TiNaRbO3 in C2/c, No. 15 / GGA-PBEsol / volume per atom: 14.8 Å³/atom
HfSnO4 in P21/c / GGA-PBE / volume per atom: 12.9 Å³/atom
PbCaTi2O6 in I-42m / r²SCAN / volume per atom: 11.8 Å³/atom
LaCuOSe in P4/nmm / GGA-PBEsol / volume per atom: 17.4 Å³/atom; vs observed: volume = 18.19 Å³/atom (diffraction)
Ga3Lu in Pm-3m, No. 221 / GGA-PBE / volume per atom: 18.8 Å³/atom; vs observed: volume = 18.11 Å³/atom (diffraction)
rhombohedral LAO in R-3c, No. 167 / r²SCAN / volume per atom: 10.9 Å³/atom; vs observed: volume = 10.85 Å³/atom (diffraction)
TaW4Nb2 in Fmm2, No. 42 / PET-OMat-S (machine-learned potential) / volume per atom: 17.0 Å³/atom
TaScGe4 in F222, No. 22 / MACE-MPA-0 (machine-learned potential) / volume per atom: 16.9 Å³/atom
ordered Al0.5In0.5N in P4/mmm, No. 123 / r²SCAN / volume per atom: 10.7 Å³/atom
yttrium scandate in P21/m, No. 11 / WC / volume per atom: 12.4 Å³/atom
MgCdSSe in P3m1 / GGA-PBEsol / volume per atom: 25.3 Å³/atom
BiSbSeTe2 in R3m, No. 160 / r2SCAN+D3(BJ) / volume per atom: 31.9 Å³/atom
Y2AlSi2 in Immm / PET-MAD-S 1.6 (machine-learned potential) / volume per atom: 20.3 Å³/atom; vs observed: volume = 20.17 Å³/atom (diffraction)
Ni in Fm-3m / AM05 / volume per atom: 10.4 Å³/atom; vs observed: volume = 10.94 Å³/atom (293 K, diffraction)
Bi2Pt2GdLa in P-4m2, No. 115 / GGA-PBE / volume per atom: 27.2 Å³/atom
Co3NiSi4 in R3 / LDA / volume per atom: 10.5 Å³/atom
monoclinic magnesium tungsten oxide / GGA-PBE / volume per atom: 11.3 Å³/atom; vs observed: volume = 11.00 Å³/atom (diffraction)
zinc-blende indium(III) phosphide in F-43m, No. 216 / WC / volume per atom: 25.9 Å³/atom; vs observed: volume = 25.41 Å³/atom (diffraction)
zinc silicon phosphide in P3m1, No. 156 / MACE-MPA-0 (machine-learned potential) / volume per atom: 19.7 Å³/atom
ordered Cd0.5Mg0.5Se in Pmc21, No. 26 / GGA-PBEsol / volume per atom: 27.2 Å³/atom
GeC7 in Amm2, No. 38 / GFN1-xTB (tight binding) / volume per atom: 7.2 Å³/atom
MoZrTeO8 in P3m1, No. 156 / PET-OMAD-S+D3(BJ) (machine-learned potential) / volume per atom: 16.5 Å³/atom
NiPdRuSi6 in I4mm, No. 107 / PET-OMat-S (machine-learned potential) / volume per atom: 14.9 Å³/atom
B2 FeTi / r²SCAN / volume per atom: 12.7 Å³/atom; vs observed: volume = 13.18 Å³/atom (diffraction)
Cd3Zn2S3Se2 in R3m / Stillinger-Weber (force field) / volume per atom: 23.9 Å³/atom
rhombohedral bismuth / PET-MAD-S 1.6 (machine-learned potential) / volume per atom: 36.8 Å³/atom; vs observed: volume = 34.99 Å³/atom (4 K, diffraction)
SnTiSe4 in P2/m, No. 10 / PBE+D3(BJ) / volume per atom: 23.4 Å³/atom
NiFe3O4 in Pm-3m, No. 221 / GGA-PBE / volume per atom: 9.9 Å³/atom
SnSiO4 in P321 / r²SCAN / volume per atom: 19.4 Å³/atom
CdI2-type tin(IV) selenide / optB88-vdW / volume per atom: 26.8 Å³/atom; vs observed: volume = 25.64 Å³/atom (diffraction)
MoVTa2O6 in R3, No. 146 / r²SCAN / volume per atom: 11.1 Å³/atom
orthorhombic GeS in Pnma / rev-vdW-DF2 / volume per atom: 20.8 Å³/atom; vs observed: volume = 20.54 Å³/atom (diffraction)